According to HSE06, AgBa5Bi3 (No. 193) has a calculated band-gap energy of 0.24 eV.
According to DD-r2SCANH with spin-orbit coupling, BeTe (No. 186) has a calculated band-gap energy of 2.94 eV. When BeTe (F-43m) is measured, the band gap is 2.8 eV (indirect).
At the HSE06 level, BCuSe2 (No. 115) shows a calculated band-gap energy of 1.30 eV.
At the HSE06 level, zinc-blende AsGa (No. 216) shows a calculated band-gap energy of 1.36 eV. When it is measured, the band gap is 1.42 eV (300 K).
At the G0W0 with spin-orbit coupling level, TlAgI2 (I4/mcm) shows a calculated band-gap energy of 2.38 eV.
At the HSE06 level, wurtsalt N2ZnZr shows a calculated band-gap energy of 3.21 eV.
At the HSE06 level, BrIZr (No. 58) shows a calculated band-gap energy of 0.97 eV.
At the r²SCAN level, La4Si3 (No. 220) shows a calculated band-gap energy of 0.00 eV.
At the r²SCAN level, BaRu2Sb2 (No. 139) shows a calculated band-gap energy of 0.00 eV.
According to r2SCAN0, HfO3Rb2 (No. 4) has a calculated band-gap energy of 5.53 eV.
At the r²SCAN level, ZnAl4 (R-3m) shows a calculated band-gap energy of 0.00 eV.
At the HSE06+D3 level, F8SSi (No. 81) shows a calculated band-gap energy of 7.47 eV.
At the HSE06 level, BaP2Zn2 (No. 164) shows a calculated band-gap energy of 1.27 eV.
According to r2SCANh, Cs3Hf3Ge3SbO16 (R3m) has a calculated band-gap energy of 5.23 eV.
At the HSE06 level, Ca5P8 (C2/m) shows a calculated band-gap energy of 1.88 eV.
According to HSE06, BaNbO6RbTi (No. 160) has a calculated band-gap energy of 3.92 eV.
According to DD-RSH-CAM with spin-orbit coupling, zinc-blende SZn (No. 216) has a calculated band-gap energy of 4.05 eV. In experiments on it, the band gap is 3.54 eV (zincblende, 300 K, direct).
At the HSE06 level, Cd4K10S17Si4 (No. 161) shows a calculated band-gap energy of 3.67 eV.
At the HSE06 level, Cs2ErF6Na double perovskite (remark: 4f levels left out) shows a calculated band-gap energy of 9.31 eV.
According to HSE06, Ba6Bi11Mg12Sb (No. 157) has a calculated band-gap energy of 1.14 eV.
At the r2SCAN+rVV10 level, Se2Te (No. 5) shows a calculated band-gap energy of 0.76 eV.
At the r²SCAN level, Li6Mg2Se6Sn (No. 148) shows a calculated band-gap energy of 2.55 eV.
According to HSE06, MgN2Zn2 (No. 119) has a calculated band-gap energy of 1.91 eV.
At the HSE06 level, beta-cristobalite-type GeO2 (No. 122) shows a calculated band-gap energy of 5.80 eV. Experiment gives GeO2 (rutile, P42/mnm) a band gap of 4.68 eV.
At the GGA-PBEsol level, MoPa4Ti (No. 191) shows a calculated band-gap energy of 0.00 eV.
At the HSE06 level, 2H-AsIn shows a calculated band-gap energy of 0.47 eV. Measurements on AsIn (wurtzite, P63mc) find a band gap of 0.48 eV (nanostructure, 10 K, polarized photocurrent spectroscopy).
According to r²SCAN, CuAu-ordered In0.5Ga0.5P (No. 115) has a calculated band-gap energy of 1.34 eV. When In0.5Ga0.5P (alloy, F-43m) is measured, the band gap is 1.92 eV (298 K, totally disordered alloy, near 1:1 Ga:In).
At the TASK level, As2Ca2Zn (No. 36) shows a calculated band-gap energy of 1.81 eV.
According to HSE06, Na4GaAlTa2O10 (Pmc21) has a calculated band-gap energy of 4.02 eV.
According to HSE06, Au2CuTe4V (No. 111) has a calculated band-gap energy of 0.79 eV.
According to HSE06, LaNaO2 (No. 141) has a calculated band-gap energy of 4.74 eV.
At the HSE06+D3 level, F12P2Sn (No. 205) shows a calculated band-gap energy of 7.30 eV.